First-principles data

SrSn2O3 (Pcca, No. 54); r2SCAN+rVV10; calculated least direct gap: 2.43 eV; calculated band gap with spin-orbit coupling: 2.25 eV
Ca2PbO4 (Pbam, No. 55); HSE06; calculated least direct gap: 3.02 eV; calculated band gap with spin-orbit coupling: 2.76 eV; calculated least direct gap with spin-orbit coupling: 3.03 eV; vs experiment: optical gap = 2.94 eV (from a Tauc plot, at an unstated temperature, by diffuse reflectance, on a powder)
Li2CaCeTe4 (P2/m, No. 10); HSE06; calculated least direct gap: 1.42 eV; calculated band gap with spin-orbit coupling: 0.75 eV; calculated least direct gap with spin-orbit coupling: 1.25 eV
UZrS4 (C2/m); HSE06; calculated least direct gap: 1.76 eV
Ba5Bi3F (I4/mcm, No. 140); HSE06; calculated least direct gap: 1.04 eV; calculated band gap with spin-orbit coupling: 0.50 eV; calculated least direct gap with spin-orbit coupling: 0.55 eV
aluminate sodalite Cd4Al6O12S; HSE06; calculated least direct gap: 4.41 eV; calculated band gap with spin-orbit coupling: 4.35 eV
RbBr2F (P4/mmm, No. 123); r2SCAN+rVV10; calculated least direct gap: 1.92 eV
MnWO4 (P21/c, No. 14); HSE06; calculated least direct gap: 0.84 eV; calculated band gap with spin-orbit coupling: 0.83 eV
C16H12O (P-1, No. 2); r2SCAN+rVV10; calculated least direct gap: 3.12 eV
Tl2Ni2TeO6 (C2/m); HSE06; calculated least direct gap: 2.24 eV; calculated band gap with spin-orbit coupling: 1.73 eV
SnP2O6F2 (P-3); HSE06; calculated least direct gap: 6.89 eV; calculated band gap with spin-orbit coupling: 6.64 eV; calculated least direct gap with spin-orbit coupling: 6.89 eV
Cs4WF10 (I4); HSE06; calculated least direct gap: 3.87 eV; calculated band gap with spin-orbit coupling: 3.81 eV; calculated least direct gap with spin-orbit coupling: 3.82 eV
Rb5LiO2Se (P4/mmm); HSE06; calculated least direct gap: 2.07 eV; calculated band gap with spin-orbit coupling: 2.05 eV
LiZr2(PO4)3 (P21/c); HSE06; calculated least direct gap: 6.29 eV; calculated band gap with spin-orbit coupling: 6.29 eV
Sr3La2PuN6 (C2/m, No. 12); HSE06; calculated least direct gap: 1.56 eV
stranskiite (CuZn2(AsO4)2); HSE06; calculated least direct gap: 4.09 eV
Cs4VS4 (P42/nmc, No. 137); HSE06; calculated least direct gap: 2.06 eV
Tl3At2Br (Immm); HSE06; calculated least direct gap: 2.20 eV; calculated band gap with spin-orbit coupling: 1.59 eV; calculated least direct gap with spin-orbit coupling: 1.59 eV
MgMnP2O7 (P21/c, No. 14); HSE06; calculated least direct gap: 5.68 eV
K2AgAuCl6 (C2/m, No. 12); HSE06; calculated least direct gap: 1.12 eV; calculated band gap with spin-orbit coupling: 1.02 eV; calculated least direct gap with spin-orbit coupling: 1.17 eV
C20H24N6NiO4 (P-1, No. 2); r2SCAN+rVV10; calculated least direct gap: 1.74 eV
NaSeF5 (Pnma, No. 62); HSE06; calculated least direct gap: 7.00 eV; calculated band gap with spin-orbit coupling: 6.95 eV
FeIn2AlO6 (R3, No. 146); HSE06; calculated least direct gap: 3.85 eV
NaLiFe2P2 (P4mm, No. 99); HSE06; calculated least direct gap: 1.10 eV